Calculated properties

compound	symmetry	case	functional	remark	result	measured
2H-SnS2	P-3m1	at 3 GPa	DFT-LDA	-	calculated smallest direct gap 1.304 eV	SnS2 (P-3m1) at ambient pressure: smallest direct gap 2.88 eV (optical measurement)
AlIn2PSb2	#44	-	LDA+SOC	doubtful: the gap is so narrow that the bands may be crossed or inverted	calculated band gap 0.05 eV	-
Zn3S2Se	#119	-1.5% biaxial strain in the (001) plane	DFT (PBEsol)	-	calculated smallest direct gap 1.701 eV	-
hcp Cd	#194	-	r²SCAN+D3(BJ)	-	elastic constant C33 43.85 GPa; elastic constant C44 16.04 GPa; Poisson's ratio (Hill average) 0.310; longitudinal speed of sound in a polycrystal 3.130 km/s; transverse speed of sound in a polycrystal 1.643 km/s; elastic Debye temperature 197.6 K	C33 50.9 GPa (at 300 K, by ultrasonic pulse-echo, on a single crystal), C44 18.5 GPa (hcp, single crystal), Poisson's ratio 0.29 (hcp), longitudinal speed of sound 2.8 km/s, transverse speed of sound 1.5 km/s (293 K, isotropic solid), Debye temperature 164 K (calorimetric, from specific heat at moderately high temperatures)
MgSiAs2O8	#38	+2% uniaxial strain along [010], other dimensions held	DFT (r2SCAN)	doubtful	hole mass (harmonic mean over directions) 2.714 m_e	-
V2SeS	#12	-	DFT-LDA	-	energy of formation -0.94 eV/atom	-
SnCaS2	#166	-	DFT (PBEsol)	-	energy of formation -1.30 eV/atom	-
TiZrPb2O6	#99	-	rSCAN	-	calculated band gap 2.71 eV	-
Pb3Sn3SeS2Te3	#8	-	rVV10	doubtful: the gap is so narrow that the bands may be inverted	hole mass (harmonic mean over directions) 0.127 m_e	-
Zn5AuAgMg5	#6	-0.5% biaxial strain in the (010) plane	DFT (PBEsol)	-	longest distance from Zn to its first shell of neighbours 3.115 Å; strain normal to the (010) plane 0.724 %	-
CsK5S6	#38	-	PET-OMAD-S (machine-learned potential)	-	lowest optical phonon at the zone centre (negative if imaginary) 66.84 cm⁻¹	-
B4N3P	#187	-	r²SCAN+D3(BJ)	doubtful: the gap is so narrow that the bands may be inverted	mean electron mass 0.04 m_e	-
SbBN2	#160	-0.8% biaxial strain in the (0001) plane	DFT (PBEsol)	-	volume 10.4 Å³/atom	-
Sb2Ga3AlP6	#1	-	DFT (PBE)	doubtful: the gap is so narrow that the bands may be crossed or inverted	calculated band gap 0.04 eV	-
NiCoSi4	#166	-1.5% uniaxial strain along [0001]	DFT (PBEsol)	-	volume 12.6 Å³/atom	-
AlGaIn2P4	#82	-1% biaxial strain in the (100) plane	DFT (PBEsol)	-	lattice constant c 11.16 Å; density 4.168 g/cm³; mean distance to the nearest neighbour 2.400 Å; shortest distance from Ga to its first shell of neighbours 2.355 Å; longest distance from Ga to its first shell of neighbours 2.356 Å; strain normal to the (100) plane 1.026 %	-
PdAg2SiO4	#119	-	SevenNet-l3i5 (machine-learned potential)	without LO-TO splitting	top optical phonon 993 cm-1	-
CdMg3F8	#65	+4.5% uniaxial strain along [100], other dimensions held	vdW-DF	-	mean electron mass 0.58 m_e	-
VNbTi2Si4	#47	-	PET-MAD-S 1.6 (machine-learned potential)	-	lowest optical phonon at the zone centre (negative if imaginary) -47.39 cm⁻¹	-
Mg6S3SeTe2	#156	-	PET-OMat-S (machine-learned potential)	-	bulk modulus 43 GPa	-
MoSSe	-	sheet, +2% biaxial strain in its plane	DFT (PBEsol)	doubtful	ionization energy 5.25 eV	-
Sn2Ni3Sb2	#12	+2% biaxial strain in the (001) plane	DFT (r2SCAN)	-	volume 18.5 Å³/atom	-
Mn4SiP8	#88	-	DFT (PBE)	-	volume 15.4 Å³/atom	-
defect chalcopyrite Ga2HgSe4	-	-	CHGNet 0.3.0+D3(BJ) (machine-learned potential)	-	volume 25.4 Å³/atom	-